Calculated properties

PBEsol+D3 predicts that Cd3Br4Cl2 (P-1) (remark: doubtful: it includes the strain energy of another functional's geometry) has a formation enthalpy of -1.11 eV/atom.

WC predicts that B2 CoFe has a highest spin moment of any atom of 2.715 μB. Measurements on it find an ordered moment of 3 μB (B2, for Fe, ordered alloy, approximate value, polarised neutron diffraction).

MACE-MPA-0 (machine-learned potential) gives a neutral Si vacancy (next to 6 Co, 1 Cr and 6 Si) in rhombohedral Co3CrSi4 (R3, #146) (pure-element reservoirs, 32-atom supercell) a defect formation energy of 2.43 eV.

HSE06@PBE gives the (11-20) surface of GaAl3N4 (P3m1) (6.3 Å film) a calculated minimum direct band gap of 3.679 eV. In the lab, Al0.75Ga0.25N (alloy, wurtzite, P63mc) shows a band gap of 5.25 eV (film, 300 K, deep-UV photoluminescence).

GGA-PBE predicts that the FeSi-type AlPt(001) surface (7.4 Å thick film) has a work function Φ of 4.55 eV.

HSE06@PBE gives a sheet of rhombohedral ordered In0.5Ga0.5S (R3m, #160) (number of layers: 4) (remark: doubtful) an electron affinity (EA) of 3.99 eV.

GGA-PBE gives a neutral N vacancy (site 5 of 6) in W2MoN3 (P3m1) (48-atom cell) a mean outward NN displacement Δr around the defect of -0.105 angstrom and a largest displacement magnitude among host-lattice atoms of 0.142 angstrom.

LDA gives Ga incorporated on the Mn sublattice in orthorhombic Al2MnTe4 (Fmm2, #42) (1 in every 4 substituted) (remark: doubtful: the moment doesn't fit the electron count, so bands are partly filled on this k-mesh) a total spin moment m_s of the cell of 4.752 μB and a highest spin moment of any atom of 4.505 μB.

GGA-PBE gives a neutral Ga vacancy (site 2 of 2) in rhombohedral InAlGa2O6 (R3, #146) (pure-element reservoirs, 40-atom supercell) (remark: doubtful: it includes the strain energy of another functional's geometry) a defect formation energy of 9.12 eV.

GGA-PBE predicts that tetragonal LaC2 (I4/mmm) has a lattice parameter a of 3.947 angstrom, a c lattice constant of 6.574 angstrom, a crystallographic density D_x of 5.283 g/cm3, a mean nearest-neighbor separation of 1.744 angstrom and a closest atom–atom distance of 1.296 angstrom. When it is measured, a = 3.935, c = 6.575 Å (powder diffraction) and the density is 5290 kg/m³, or 5.29 g/cm³ (CaC2 type).

GGA-PBE predicts that a neutral Nb vacancy in tetragonal Nb2ZrHfO8 (P422, #89) (pure-element reservoirs, 24-atom supercell) has a defect formation energy of 2.34 eV.

MS2 predicts that Cl substituting for Se (next to 3 Sb) in SbVSe4 (P-6m2) (25% Cl) has a DOS near E_F (about ±0.4 eV) of 0.238 states/eV per atom, a spin polarization around the Fermi energy of 36.09 %, a total spin moment m_s of the cell of 1.056 μB and a highest spin moment of any atom of 1.126 μB.

PBEsol0 predicts that triclinic ordered In0.5Ga0.5As (P1, #1) (remark: doubtful: the step to a band edge, which was taken from another method's bands, may not hold here) has a calculated max. energy gap near E_F of 1.253 eV and a calculated gap between the highest occupied and lowest unoccupied levels of 1.253 eV. As measured, In0.5Ga0.5As (alloy, F-43m) has a band gap of 0.72 eV (polycrystal, 300 K, direct, n = 5e16 to 2.5e18 cm-3, photoconductivity).

PBE+D3(BJ) predicts that a sheet of SnSSe (Cm) (1 layer) has a mean nearest-neighbor separation of 2.623 angstrom, a vertical height h between the lowest and highest atoms of 3.253 angstrom, a lattice parameter a of 3.743 angstrom and a b-axis length of 19.40 angstrom.

GGA-PBEsol gives monoclinic Ni2IrZrSi4 (Pm, #6) an average bond length from Ir to its 9 closest atoms of 2.589 angstrom.

GGA-PBE gives triclinic Ga2InAl3N6 (P1, #1) a formation enthalpy of -0.79 eV/atom.